| Crystal | Space group | Method | Remark | Result | expt. |
|---|---|---|---|---|---|
| cubic GaSb | - | DFT (r2SCAN) | - | a-axis length 6.130 Å | a = 6.096 Å (zincblende, 298 K) |
| CsBa2SnS4Cl | P21/c | HSEsol | - | a-axis length 9.915 Å; b-axis length 8.790 Å; c 12.475 Å; unit-cell angle β 90.90 degrees | - |
| trirutile ZnSb2O6 | - | revPBE | - | a-axis length 4.792 Å; c 9.451 Å | a = 4.67, c = 9.24 Å (ordoñezite) |
| BaLa2In2Se7 | Pbam | DFT (LDA) | - | a-axis length 11.878 Å; b-axis length 12.659 Å; c 4.144 Å | - |
| cubanite (CuFe2S3) | Pnma | BLYP | - | a-axis length 6.377 Å; b-axis length 11.222 Å; c 6.499 Å | a = 6.226, b = 11.102, c = 6.455 Å (diffraction, on the paper's own axes) |
| Ba2V4Te3O18 | C2/c, #15 | revPBE+D3 | - | a-axis length 19.924 Å; b-axis length 5.571 Å; c 14.815 Å; unit-cell angle β 98.69 degrees | - |
| SmRh2 | Fd-3m, #227 | rVV10 | - | a-axis length 7.675 Å | a = 7.54 Å (MgCu2 type, Sm-rich) |
| Rb3Ta2AsS11 | Cc, #9 | DFT (r2SCAN) | - | a-axis length 14.632 Å; b-axis length 13.120 Å; c 9.728 Å; unit-cell angle β 98.72 degrees | - |
| cubic CdTe | - | LAK | - | a-axis length 6.692 Å | a = 6.482 Å (zinc blende) |
| H3PO4 | P21/c, #14 | r²SCANh | - | a-axis length 5.756 Å; b-axis length 4.783 Å; c 11.672 Å; unit-cell angle β 95.84 degrees | - |
| Th2Se5 | Pbcn | r²SCAN0 | - | a-axis length 8.005 Å; b-axis length 10.654 Å; c 8.049 Å | a = 7.922, b = 10.716, c = 7.938 Å (diffraction, on the paper's own axes) |
| LaAu | Pnma | optB88-vdW | - | a-axis length 7.573 Å; b-axis length 4.889 Å; c 5.969 Å | a = 7.605 Å (single crystal, 295 K, single-crystal X-ray diffraction, on the paper's own axes) |
| chalcopyrite AgGaTe2 | - | r²SCAN-L | - | a-axis length 6.407 Å; c 12.134 Å | a = 6.301, c = 11.96 Å (chalcopyrite, 298 K) |
| tetragonal CsAuI3 perovskite | I4/mmm, #139 | PBE0 | - | a-axis length 8.471 Å; c 12.471 Å | a = 8.284, c = 12.092 Å (tetragonal distorted perovskite, powder X-ray diffraction) |
| Ag2In2GeSe6 | Cc | r²SCAN+D3 | - | a-axis length 12.760 Å; b-axis length 7.517 Å; c 12.710 Å; unit-cell angle β 109.65 degrees | a = 12.692, b = 7.492, c = 12.644 Å (on the paper's own axes) |
| CaV2O6 | C2/m | DFT-PBE | it relaxed far from the starting structure | a-axis length 10.805 Å; b-axis length 3.652 Å; c 7.245 Å; unit-cell angle β 100.62 degrees | a = 10.049, b = 3.671, c = 7.033 Å (powder XRD, on the paper's own axes) |